First-principles data

- B2 RuAl (Pm-3m): r²SCAN electrical resistivity at 300 K 6.9 μΩ-cm; vs observed: resistivity 14.3 μΩ cm (polycrystal, 300 K, van der Pauw)
- Heusler ZrCu2Al (Fm-3m, No. 225): GGA-PBEsol electrical resistivity at 300 K 18.0 μΩ-cm
- hexagonal close-packed zirconium, -1.2% strain applied along the [11-20] axis: GGA-PBEsol electrical resistivity at 300 K 51.9 μΩ-cm; vs observed: unstrained Zr (hcp, P63/mmc): resistivity 40 μΩ cm (293 K)
- AuCu3-type Pt3Lu: r²SCAN electrical resistivity at 300 K 15.5 μΩ-cm
- rock-salt ScP (Fm-3m): GGA-PBEsol (remark: doubtful) electrical resistivity at 300 K 12.1 μΩ-cm
- CsCl-type CaCd: r²SCAN electrical resistivity at 300 K 10.8 μΩ-cm
- lanthanum monohydride (LaH) (P63/mmc, No. 194): r²SCAN electrical resistivity at 300 K 49.2 μΩ-cm
- ZrTaCN (P3m1, No. 156): GGA-PBEsol electrical resistivity at 300 K 18.9 μΩ-cm
- Rb (Im-3m), +2.4% biaxial strain in the (111) plane, other dimensions held: GGA-PBEsol electrical resistivity at 300 K 17.6 μΩ-cm; vs observed: unstrained Rb (Im-3m): resistivity 12 μΩ cm (291 K, conductivity, solid)
- TiTaMo2 (Fm-3m, No. 225): GGA-PBEsol electrical resistivity at 300 K 12.0 μΩ-cm
- zirconium diboride (ZrB2) (P6/mmm, No. 191), in the unit cell of TiB2: r²SCAN electrical resistivity at 300 K 2.7 μΩ-cm; vs observed: unstrained ZrB2 (hexagonal, P6/mmm): resistivity 9.2 μΩ cm
- hcp calcium (P63/mmc, No. 194), starting from hexagonal close packing: r²SCAN electrical resistivity at 300 K 8.5 μΩ-cm; vs observed: Ca (Fm-3m): resistivity 3.43 μΩ cm (293 K)